Calculations on Ga3AlN4 [Pm, monoclinic] (+3% shear strain between [010] and [001]) with DFT (LDA) yield a computed lowest direct band-gap energy E_dir of 2.320 eV. Measurements on Ga3AlN4 (alloy, P63mc) find a band gap of 3.95 eV (film, 106 nm, 300 K, spectroscopic ellipsometry).